[r2SCAN meta-GGA] lithium niobium oxide (Li5NbO5) (C2/c): unit-cell edge length a = 5.661 angstrom, b-axis lattice constant = 9.215 angstrom, unit-cell edge length c = 8.948 angstrom
[r2SCAN meta-GGA] titanium indium nitride (Ti3InN) (Cmmm), point defect N_i⁰, 30-atom supercell: greatest distance moved by any host atom = 0.291 angstrom
[HSE06+SOC] Ba4SeTe3 (Pmmm): computed width of the largest electronic gap close to EF = 2.102 eV, computed occupied-unoccupied gap = 2.102 eV
[r2SCAN meta-GGA] Al5PSb4(11-20) surface (R3m), 6.4 Å thick film: computed bandgap = 0.4 eV
[MVS] Fe2Co2Al7 (C2/m): near-Fermi-level density of states (DOS, window half-width ≈ 0.4 eV) = 0.423 states/eV per atom, spin polarisation in the vicinity of the Fermi level = -44.82 %, largest atomic spin magnetic moment = 2.219 Bohr magnetons
[GW (G0W0 from r2SCAN)] WO2Cl2 (Cc): computed direct band gap = 4.234 eV; vs measured: band gap 2.8 eV (UV-vis diffuse reflectance)
[HSE06 hybrid DFT] ZrAu6Ag (C2/m), neutral Ag vacancy, 32-atom cell: near-Fermi-level density of states (DOS, window half-width ≈ 0.4 eV) = 0.344 states/eV per atom
[HSE06 hybrid DFT] Cr2TiO4 (C2/c), Nb substituting for Ti, 1 in 4: computed width of the largest electronic gap close to EF = 1.536 eV, computed occupied-unoccupied gap = 1.388 eV, total magnetic moment per cell = 1 Bohr magnetons, largest atomic spin magnetic moment = 3.174 Bohr magnetons
[r2SCAN meta-GGA] Y-Sc-Cd-In compound Y2Sc2CdIn11 (I4mm), mid pair (remark: doubtful: the reference from which the result counts may be unsound): E_int of the pair (< 0 for attraction) = -0.154 eV
[HSE06 hybrid DFT] potassium copper telluride (KCuTe) (P6_3/mmc), point defect Pb_Cu, site fraction 1/8: computed width of the largest electronic gap close to EF = 0.733 eV, computed occupied-unoccupied gap = 0.000 eV
[SCAN+rVV10] TlSbSe2 (P1), point defect Sb_Se⁰ (site 1 of 4), 32-atom supercell, elemental reference states (remark: doubtful: it includes the strain energy of another functional's geometry): formation enthalpy = 1.5 eV
[DFT (PBEsol)] chalcopyrite BeGeN2(1 1 0) surface, 8.9 Å thick film: computed bandgap = 2.1 eV; vs measured: bulk BeGeN2 (Pmc21): band gap 4.9 eV (powder, diffuse reflectance)